Calculated properties

[optB86b-vdW] 3R-MoTe2: volume = 25 Å³ per atom; vs experiment: MoTe2 (P63/mmc): volume 24.96 Å³/atom (diffraction)
[r2SCAN meta-GGA] NaBaCuSe2 [Fddd], (103) surface: surface energy = 0.3 J/m²
[r2SCAN meta-GGA] Y-Pt compound Y7Pt3 [P63mc, No. 186], H interstitial defect (H_i): binding energy of one added H atom = 0.99 eV, volume that one added H atom takes up = 2.4 Å³, change of the cell's net moment with one H atom added = -1.45 μB
[r2SCAN meta-GGA] Rb2Ga2O(BO3)2 [P21/c, No. 14]: magnetic moment = 0.0 μB per atom
[r2SCAN meta-GGA] Hf3Zn3N (hafnium zinc nitride) [Fd-3m, No. 227]: elongation of the equilibrium shape = 1, flatness of the equilibrium shape = 1, mean surface energy of the equilibrium shape = 2.01 J/m², formation energy of a 5 nm particle = -0.563 eV per atom, sphericity of the equilibrium shape = 0.98
[r2SCAN meta-GGA] NaBaZrSbO6 [R-3, No. 148]: volume = 13 Å³ per atom
[r2SCAN meta-GGA] Ti-Rh-Sn-Bi compound TiRh4SnBi2 [I4/mmm, No. 139]: magnetic moment = 0.0 μB per atom
[r2SCAN meta-GGA] RbSrCaNF2 [P3m1, No. 156], (11-20) facet: surface energy = 0.6 J/m²
[r2SCAN meta-GGA] CsSc4B4O2N [R3m]: calculated band gap = 0.0 eV
[r2SCAN meta-GGA] Rb3SrIO6 [C2/c, No. 15]: elongation of the equilibrium shape = 1.36, flatness of the equilibrium shape = 1.44, share of the equilibrium shape on its main form of face = 37 %, mean surface energy of the equilibrium shape = 0.43 J/m², formation energy of a 5 nm particle = -1.490 eV per atom, sphericity of the equilibrium shape = 0.86
[r2SCAN meta-GGA] Cu2W2O7 [P21/c]: volume = 14 Å³ per atom
[r2SCAN meta-GGA] Mg3Hf4Co4Cu3Sb7 [R3, No. 146]: magnetic moment = 0.0 μB per atom
[r2SCAN+rVV10] NaAcTeSe [R3m, No. 160], (0001) facet: surface energy = 0.4 J/m²
[r2SCAN+rVV10] Nd11As11Se10 [C2/m]: formation energy = -1.7 eV per atom
[r2SCAN meta-GGA] Re-Al compound ReAl2 [Immm, No. 71], NM calculation: density = 9.28 g/cm³, cohesive energy = 5.20 eV/atom, states at Fermi level = 0.642 per eV per atom
[r2SCAN meta-GGA] Y2ScIrW2O12 [P21, No. 4]: bulk modulus = 174 GPa